formula	space group	case	theory	remark	result	expt.
cubic TiRuRhIn	F-43m, No. 216	-	r2SCAN meta-GGA	-	atomic volume 15.4 A^3/atom	-
orthorhombic SrPdNi	Imma, No. 74	-	HSE06 hybrid DFT	-	average DOS within approximately ±0.2 eV of the Fermi level 0.288 states/eV per atom	-
LiYAl4	P-3m1	-	HSE06 hybrid DFT	doubtful: it includes the strain energy of another functional's geometry	formation energy per atom -0.32 eV atom⁻¹	-
tetragonal TiNb2Mo5	I4/mmm, No. 139	-	AM05	-	average DOS within approximately ±0.2 eV of the Fermi level 0.738 states/eV per atom	-
hexagonal Pd2Te	P63/mmc, No. 194	-	r2SCAN-L	-	atomic volume 19.9 A^3/atom	-
ZrV4W	F-43m	at 6 GPa	r2SCAN meta-GGA	-	atomic volume 14.7 A^3/atom	-
rhombohedral Ca2HgI4	R-3m, No. 166	-	rVV10	-	softest optical mode frequency at q = 0 (negative if unstable) 18.91 cm^-1	-
thiogallate-type cadmium aluminum selenide	-	-	HSE06 hybrid DFT	-	computed energy gap 3.07 eV	optical gap 2.95 eV (assuming a direct transition, at room temperature, by optical transmittance and reflectance, on a single crystal)
hexagonal Ti4GaC2P	P-6m2, No. 187	-	OFR2	-	average DOS within approximately ±0.2 eV of the Fermi level 0.496 states/eV per atom	-
tetragonal LaHg3Al	I4mm, No. 107	(001) plane strained biaxially by +0.5%	DFT (PBEsol)	without LO-TO splitting	top zone-centre optical mode 307 cm^-1	-
Na2HgCl2Br2	C2	-	r2SCAN meta-GGA	-	density 3.957 g/cm³; nearest-neighbor distance averaged over all atoms 2.645 Å; a 7.806 Å; lattice parameter b 13.66 Å; lattice parameter c 4.130 Å; conventional unit-cell parameter β 114.5 degrees	-
monoclinic YLu3Sb2Te2	Cm, No. 8	-	HSE06 hybrid DFT	-	formation energy per atom -1.36 eV atom⁻¹	-